Task: estimate the r2SCAN meta-GGA result for Sr2ZnReO6 (I4/m).
Answer: maximum on-site magnetic moment 0.45 μ_B, magnetization 0.09 T, magnitude of the spin polarization at the Fermi level 100 % and min(E_non-FM) − E_FM 5 meV per magnetic atom

Task: estimate the r²SCAN+rVV10 result for rhombohedral Zr₃W₃Sb₄Te₁₀ (No. 160).
Answer: K_0 98 GPa

Task: estimate the r²SCAN+D4 result for trigonal LiZrTe₂(0001) surface (No. 164).
Answer: E_surf 0.5 J/m^2

Q: What does r²SCANh give for trigonal Cd₂Sn₂GeTe₃SeS (No. 156)?
A: The static dielectric constant ε_0 is 41.

Task: estimate the DFT (PBEsol) result for C40 niobium disilicide(10-11) surface (No. 180).
Answer: WF 4.7 eV
In experiments on NbSi2 (P6222), the work function is 4.18 eV (298 K).

Q: What does AMSET (on r²SCAN's bands) give for rock-salt barium monoselenide (No. 225) (wavelength: 355, thickness: 2000, diameter: 80, bias: 5, gap: HSE06, bands: semilocal)?
A: The μ_e in the photodiode is 22.1 cm²/(V s) and the mobility μ_p of holes in the photodiode material is 9.5 cm²/(V s).

Task: estimate the r2SCAN meta-GGA result for orthorhombic LuMgCrO₄ (No. 74).
Answer: K_0 153 GPa

Q: What does r2SCAN meta-GGA give for the (201) surface of PrIr2Si2 (P4/nmm)?
A: The E_surf is 1.8 J/m^2.

Task: estimate the r2SCAN meta-GGA result for NaMnTe2 (P-3m1) (remark: the magnetic order is undecided).
Answer: net magnetic moment μ 1.0 μ_B/atom

Task: estimate the r²SCAN+rVV10 result for PbBiSe3 (R3m).
Answer: net magnetic moment μ 0.0 μ_B/atom

Task: estimate the r²SCAN+U result for cubic Fe₃InO₆ (No. 206).
Answer: maximum on-site magnetic moment 3.96 μ_B, magnetization 0.00 T and min(E_non-FM) − E_FM -107 meV per magnetic atom

Q: What does r2SCAN meta-GGA give for tetragonal strontium molybdate(VI)?
A: The K_0 is 73 GPa.
In the lab, it shows a bulk modulus of 71 GPa (scheelite, powder, 300 K, high-pressure x-ray diffraction).

Q: What does HSE06 hybrid DFT give for hexagonal ThIrH (No. 187)?
A: The theoretical bandgap is 0.0 eV.

Q: What does r²SCAN+rVV10 give for tetragonal Pd₅TlTe₂ (No. 139)?
A: The E_f is -0.2 eV per atom.

Task: estimate the Boltzmann equation in r²SCAN result for orthorhombic CsHgSbTe₃ (No. 31).
Answer: coherence fraction κ_C/(κ_P + κ_C) at room temperature from r2SCAN BTE calculations 39.00 %, ratio of κ_L in the most conductive direction to that in the least conductive at room temperature (Boltzmann transport, r²SCAN) 1.17, minimum over directions of the lattice thermal conductivity κ_l at room temperature from r2SCAN Boltzmann transport 0.23 W/m·K, mean relative phonon linewidth at room temperature (BTE, r2SCAN) 6.80 % and mean phonon thermal conductivity at room temperature calculated with the r2SCAN functional 0.25 W/m·K

Q: What does r2SCAN meta-GGA give for tetragonal HfZr₇O₁₆ (No. 119)?
A: The net magnetic moment μ is 0.0 μ_B/atom.

Q: What does r2SCAN meta-GGA give for Mn2CoIr6Ga2Ge (Immm)?
A: The volume per atom is 14 Å³ per atom.

Task: estimate the r²SCAN+rVV10 result for orthorhombic RhAsSe (No. 29).
Answer: calculated density 8.10 g/cm³, formation energy with respect to competing phases -139 meV/atom and atomisation energy per atom 4.55 eV per atom
In experiments on RhAsSe (pyrite-type derivative), the density is 8.16 g/cm³ (298 K, X-ray density).

Task: estimate the DFT (PBEsol) result for orthorhombic Mo₃N₄ (No. 58).
Answer: K_0 293 GPa

Q: What does HSE06 hybrid DFT give for SrIn2S4 (Fddd)?
A: The theoretical smallest valence-to-conduction band separation at the same k-point is 3.26 eV, the calculated density is 4.01 g/cm³ and the formation energy with respect to competing phases is -54 meV/atom.

Q: What does r²SCAN+rVV10 give for orthorhombic Cs₂Au₃(105) surface (No. 71)?
A: The E_surf is 0.4 J/m^2.

Task: estimate the r2SCAN meta-GGA result for RbLi2I3 (Pmn21).
Answer: clamped-ion permittivity ε_∞ computed with the r2SCAN functional 2.90

Task: estimate the HSE06 hybrid DFT result for rhombohedral BaMg₄SnBi₂ (No. 166).
Answer: theoretical bandgap 0.7 eV

Task: estimate the r2SCAN meta-GGA result for monoclinic BiCuO₂ (No. 11).
Answer: E_f -1.0 eV per atom

Q: What does r2SCAN meta-GGA give for tetragonal Y₂InSi₂(100) surface (No. 127)?
A: The WF is 3.9 eV.

Q: What does r2SCAN meta-GGA give for tetragonal Li₈Mg₃CdSi₄Te₁₆(112) surface (No. 81)?
A: The E_surf is 0.4 J/m^2.

Task: estimate the Boltzmann equation in r²SCAN result for orthorhombic Rb₃Ba₄AgHf₂Zr₂Nb₄O₂₄ (No. 35).
Answer: ratio of κ_L in the most conductive direction to that in the least conductive at room temperature (Boltzmann transport, r²SCAN) 1.11, minimum over directions of the lattice thermal conductivity κ_l at room temperature from r2SCAN Boltzmann transport 2.70 W/m·K, mode-averaged phonon linewidth normalized by frequency at room temperature with the r2SCAN meta-GGA 3.6 % and mean phonon thermal conductivity at room temperature calculated with the r2SCAN functional 2.88 W/m·K

Q: What does DFT (PBEsol) give for La2AlI3 (P-3m1)?
A: The K_0 is 16 GPa.

Q: What does r2SCAN meta-GGA give for rhombohedral AgPbO₂ (No. 166)?
A: The rigidity modulus is 17 GPa and the tensile modulus is 48 GPa.

Task: estimate the r2SCAN meta-GGA result for tetragonal Ti₄Ru₃ (No. 139).
Answer: volume per atom 15 Å³ per atom

Q: What does r²SCAN+rVV10 give for trigonal PbSiAsO₆ (No. 149)?
A: The current spin polarization (I_maj − I_min)/(I_maj + I_min) is 0.00 %, the RMS Fermi velocity v_F,rms is 4.23 10⁵ m/s, the ω_p,min over all directions is 2.58 eV, the electron mean free path–resistivity product λρ_0 is 23.8 10⁻¹⁶ Ω m², the resistivity times electron mean free path along the axis where the product is smallest is 17.1 10⁻¹⁶ Ω m² and the (ρλ)_max (worst axis) is 29.4 10⁻¹⁶ Ω m².

Task: estimate the r2SCAN meta-GGA result for alpha-titanium(II) oxide (remark: the magnetic order is undecided).
Answer: maximum on-site magnetic moment 0.23 μ_B, magnetization 0.00 T, magnitude of the spin polarization at the Fermi level 0.00 % and min(E_non-FM) − E_FM -3 meV per magnetic atom